Y2NOCl in P3m1; PBEsol; theoretical density: 4.702 g cm⁻³; avg. NN distance rNN: 2.363 Å; cell parameter a: 3.800 Å; lattice parameter c: 6.871 Å; average Y-site bond length (4 nearest neighbors): 2.234 Å
ordered Mg0.5Cd0.5O in P4/nmm; LDA; ΔHf: -2.1 eV per atom
ferrocene (C10H10Fe) in P2_1/c; evGW0@r2SCAN; calculated band gap Eg: 5.3 eV
Co3Pt4Cu5 in P3m1, -0.75% uniaxial strain along [11-20]; PBEsol; cell parameter a: 2.636 Å; lattice parameter c: 25.34 Å; theoretical density: 13.95 g cm⁻³; avg. NN distance rNN: 2.514 Å; shortest Co nearest-neighbour distance: 2.382 Å; maximum distance from Co to its first-shell neighbors: 2.636 Å
ThS in Fm-3m; PBEsol; volume: 23 Å^3/atom [measured: volume 22.80 Å³/atom (diffraction)]
Ni9Co2Pt in P4/mmm, at 4 gigapascals; r2SCAN+rVV10; DOS within ~0.4 eV of EF: 1.084 states/eV per atom; spin polarization around the Fermi energy: -71.96 %; largest atomic spin magnetic moment: 2.022 μB
In3AgZr4 in P4/mmm; r²SCAN; compression modulus: 103 GPa
NiCo2Fe9 in P4/mmm; HSE06; DOS within ~0.4 eV of EF: 0.315 states/eV per atom; spin polarization around the Fermi energy: -21.59 %; isotropic shear modulus μ (Hill approximation): 93.33 GPa; Young's modulus E in the Hill approximation: 234.6 GPa; single-crystal elastic constant C11: 314.5 GPa; single-crystal elastic constant C12: 62.02 GPa
ordered Sn0.5Ge0.5Se in C2/m, -2% strain applied along the [0001] axis; PBEsol; calculated band gap Eg: 0.0 eV
Pb5Ir2 in C2/c; HSE06; DOS within ~0.4 eV of EF: 0.408 states/eV per atom
Hf2CuCeN4 in Cmcm; PBEsol; theoretical density: 10.69 g cm⁻³; avg. NN distance rNN: 2.076 Å; cell parameter a: 3.239 Å; lattice parameter b: 10.75 Å; lattice parameter c: 11.00 Å; average Ce-site bond length (2 nearest neighbors): 2.354 Å
Ag4Pd4La3 in Immm; PBEsol; lowest q = 0 optical phonon frequency ν_opt (minus sign if imaginary): 39.10 cm^-1
PtNi2 in P-3m1; PBEsol; magnetization M: 0.5 μB/atom
PbS2 in P4_2/nmc; r2SCAN+D3(BJ) (remark: doubtful: it relaxed to a cell whose proportions differ from the given one's by over 8%); single-crystal elastic constant C44: 11.79 GPa; Poisson's ratio (Voigt–Reuss–Hill average): 0.336
Zn4La3Si2 in P-62m; PET-OMAD-S (machine-learned potential) (remark: without LO-TO splitting); highest optical phonon frequency at Γ: 269 cm^-1
InCa3NSb2 in Immm; MACE-MPA-0 (machine-learned potential); isotropic shear modulus μ (Hill approximation): 20.68 GPa; Young's modulus E in the Hill approximation: 54.01 GPa; Poisson's ratio (Voigt–Reuss–Hill average): 0.306; polycrystalline P-wave velocity: 3.984 km s⁻¹; polycrystalline shear wave velocity: 2.107 km s⁻¹; elastic Debye temperature θD: 239.5 K
ZnCuRuMg in Pmmm, ε_biax = +1.2% in the (001) plane; HSE06; DOS within ~0.2 eV of EF: 0.249 states/eV per atom; ⟨vF⟩: 7.336 10⁵ m/s
Ir2NpSi2 in P4/nmm; MS-PBEl (remark: not the ground state); volume: 16 Å^3/atom
BiGa3Te2 in I4/mmm; optB88-vdW; DOS within ~0.2 eV of EF: 0.414 states/eV per atom
ordered VWS3.5Te0.5 in P3m1, with the lattice vectors of Nb2W2S7Te; rev-vdW-DF2; DOS within ~0.4 eV of EF: 0.317 states/eV per atom; spin polarization around the Fermi energy: -23.74 %; largest atomic spin magnetic moment: 0.762 μB
Mo5Ti2 in R-3m; MACE-MPA-0 (machine-learned potential); isotropic shear modulus μ (Hill approximation): 82.92 GPa; Young's modulus E in the Hill approximation: 221.4 GPa; single-crystal elastic constant C11: 324.1 GPa; single-crystal elastic constant C12: 154.4 GPa; single-crystal elastic constant C13: 185.7 GPa; single-crystal elastic constant C33: 315.9 GPa
Li7TaO6 in R3; GLLB-SC; reciprocal of the direction-averaged inverse hole effective mass: 1.392 m0
ScAgTe2 in I-42d; HSE06; volume: 34 Å^3/atom
NiGe in C2/m, ε_biax = +0.5% in the (001) plane; BEEF-vdW; DOS within ~0.2 eV of EF: 0.394 states/eV per atom
FeY2C in Immm, spin-polarized, FM; PBEsol; DOS within ~0.4 eV of EF: 0.842 states/eV per atom; spin polarization around the Fermi energy: -1.98 %; largest atomic spin magnetic moment: 0.879 μB
SnTi2 in P6_3/mmc, ε_biax = +1.2% in the (10-10) plane; N12; volume: 18 Å^3/atom [measured: unstrained SnTi2 (P63/mmc): volume 17.81 Å³/atom (diffraction)]
Pt4Zr3P4 in I-42m; HISS; calculated band gap Eg: 1.6 eV
Ti3Ni3PtBi4 in Cm; r²SCAN; ΔHf: -0.4 eV per atom
Mn2HfSb2 in I4/mmm; HSE06; ΔHf: 0.0 eV per atom
HfMoSn2S8 in C2/m, +1.6% biaxial strain in the (001) plane, other dimensions held; r²SCAN; avg. NN distance rNN: 2.493 Å; shortest Hf nearest-neighbour distance: 2.548 Å; maximum distance from Hf to its first-shell neighbors: 2.555 Å
Ni7Si in Fm-3m, +2.4% strain applied along the [111] axis; r²SCAN; magnetization M: 0.5 μB/atom
AuMgSb in F-43m, ε_biax = +2% in the (001) plane; PBEsol; volume: 23 Å^3/atom